First-principles data

Crystal	Space group	System	Theory	Remark	Result	measured
Cu2AuIn	P4/mmm	-	r2SCAN	-	density of states within about 0.2 eV of the Fermi level 0.256 states/eV per atom; mean Fermi velocity 12.05 10⁵ m/s; Drude plasma energy (mean over directions) 8.658 eV; Drude plasma energy (in the basal plane) 8.727 eV; Drude plasma energy (along c) 8.517 eV; resistivity times mean free path, ρλ (mean over directions) 8.431 10⁻¹⁶ Ω m²	-
ordered PbBrI0.25Cl0.75	Cm	-	rVV10	doubtful: the cell and its end members may not have kept one structure	energy of mixing from PbBrI and PbBrCl in the P21/m structure 25.77 meV/atom	-
SrAlPt2Sn	I-4m2	-	r2SCAN	-	density 9.588 g/cm³; mean distance to the nearest neighbour 2.776 Å; lattice constant a 4.390 Å; lattice constant c 11.21 Å; mean distance from the Al site to its 4 nearest neighbours 2.622 Å	-
PbCd2ZnSe4	Pm	-	PBEsol+D3(BJ)	-	calculated band gap 0.50 eV	-
Ba3In2O6	I4/mmm	-2% biaxial strain in the (110) plane	HSE06	-	calculated band gap 2.10 eV	unstrained Ba3In2O6 (tetragonal, I4/mmm): band gap = 2.8 eV (powder)
TeSe3O8	Ama2	-3% uniaxial strain along [010], other dimensions held	LDA	-	calculated band gap 2.88 eV	-
PbCd3Te4	Cm	-	WC	doubtful: it includes the strain energy of another functional's geometry	formation energy -0.28 eV per atom	-
Pb3HgS2Se2	R3m	-	LDA	-	calculated smallest direct gap 0.243 eV	-
Ti6AuAs2	P-62m	-	LDA	-	volume 15.8 Å³ per atom	-
Zr2Nb2CN	P3m1	on the lattice of Ta2Nb2CN	PET-MAD-S 1.6 (machine-learned potential)	without LO-TO splitting	highest zone-center phonon 611 cm⁻¹	-
D022 vanadium trialuminide	I4/mmm	+2.25% shear strain between [100] and [001]	HSE06	-	calculated band gap 0.00 eV	-
ordered ZnS0.25Se0.25Te0.5	P3m1	-	r²SCAN+D3(BJ)	-	formation energy -0.67 eV per atom	-
SrPtWO6	P312	-	r2SCAN	-	hole mass (harmonic mean over directions) 1.573 m_e	-
Mg4GeSe5	I4/m	+0.5% biaxial strain in the (001) plane	TPSS	-	volume 21.3 Å³ per atom	-
Ga4Se5S	Cm	-	HSE06	-	mean distance from S to its 2 nearest neighbours 2.342 Å; mean distance from Se to its 2 nearest neighbours 2.403 Å	-
Ba2ZrNbO6	Fm-3m	-	r2SCAN	-	density 6.437 g/cm³; mean distance to the nearest neighbour 2.223 Å; lattice constant a 8.303 Å; mean distance from the Nb site to its 6 nearest neighbours 2.035 Å	-
ordered Zr0.5Hf0.5S1.5Se0.5	P3m1	-	r²SCAN+rVV10	-	calculated band gap 0.84 eV	-
NiMoO3	R-3	+1% biaxial strain in the (0001) plane	PBEsol	-	lowest optical phonon at the zone centre (negative if imaginary) -96.40 cm⁻¹	-
In2CdF4	I4/mmm	-	LDA	-	hole mass (harmonic mean over directions) 0.561 m_e; shear modulus (Hill average) 24.29 GPa; Young's modulus (Hill average) 62.67 GPa; elastic constant C11 86.96 GPa; elastic constant C12 56.51 GPa	-
Zr3In	Pmmm	-	HISS	-	volume 22.7 Å³ per atom	Zr3In (Pm-3m): volume = 22.18 Å³/atom (diffraction)
BaIr2Sn2	I4/mmm	-	PBEsol	-	formation energy -0.39 eV per atom	-
SrNi2Ga3	P6/mmm	-	r2SCAN	-	density 6.845 g/cm³; mean distance to the nearest neighbour 2.607 Å; lattice constant a 5.483 Å; lattice constant c 3.858 Å; mean distance from the Ga site to its 8 nearest neighbours 2.619 Å	-
PrIrPt	Imma	-	SevenNet-l3i5 (machine-learned potential)	without LO-TO splitting	highest zone-center phonon 189 cm⁻¹	-
In4AlSb5	R3m	-	HISS	-	calculated band gap 1.04 eV	-